Calculated properties

We ran HSE06 hybrid DFT on cubic CTe [P213] and found that its calculated band gap is 0.0 eV.
When trigonal Ga3P2As [P3m1] (-2.25% equibiaxial strain in (0001), other strain components zero) is calculated with PBEsol+D3, the calculated band gap is 1.1 eV.
We ran evGW0@r²SCAN on rhombohedral AlSc2Y2N5 [R3m] (ε_[1-100] = +2%, uniaxial) and found that its calculated band gap is 0.9 eV.
In experiments on unstrained YC2 (CaC2 type (C11a), body-centred tetragonal, I4/mmm), the band gap is 0 eV (a metal, no gap). We ran DFT (PBEsol) on tetragonal YC2 [I4/mmm] (+1% biaxial strain in the (001) plane) and found that its calculated band gap is 0.0 eV.
In the lab, BaAl2O4 (P63) shows an optical gap of 6.5 eV (roughly, at 10 K, by ultraviolet excitation spectroscopy, on a powder). We ran DD-RSH-CAM on orthorhombic barium aluminate [Ama2] and found that its calculated band gap is 7.8 eV.
When Al2GaN3 (alloy, P63mc) is measured, the band gap is 4.87 eV (film, optical transmittance and reflectance). We ran HSE03 on hexagonal Al2GaN3 [P63mc] ((0001)-plane biaxial strain: +0.5%) and found that its calculated band gap is 4.3 eV.
We ran HSE06+D3(BJ) on orthorhombic Zr3SeS [Cmcm] and found that its calculated band gap is 0.0 eV.
When tetragonal Ni8Re [I4/mmm] is calculated with HSEsol, the calculated band gap is 0.0 eV.
We ran PBEsol+DMFT on D019 Fe3Sn [P63/mmc] (-1.2% biaxial strain in the (0001) plane) and found that its calculated band gap is 0.0 eV.
When orthorhombic NiMoSi [Imma] is calculated with optB86b-vdW, the calculated band gap is 0.0 eV.
We ran r2SCAN meta-GGA on Zn2Si2PAs3 [C2] (+2% biaxial strain in the (001) plane) and found that its calculated band gap is 1.3 eV.
We ran MGGAC on triclinic Ba3As3P3N8O6 [P1] and found that its calculated band gap is 4.7 eV.
We ran MGGAC on cubic InAgC4N4 [P-43m] and found that its calculated band gap is 4.5 eV.
We ran LDA (VWN) on cubic SnCa6Se2S6 [Fm-3m] and found that its calculated band gap is 1.0 eV.
We ran PBEsol0 on rhombohedral AgK4Cl5 [R-3m] and found that its calculated band gap is 5.1 eV.
When CoPt (phase not stated) is measured, the band gap is 0 eV (metallic, no gap). We ran HSEsol on L10 CoPt [P4/mmm] (remark: doubtful: the cell isn't fully relaxed) and found that its calculated band gap is 0.0 eV.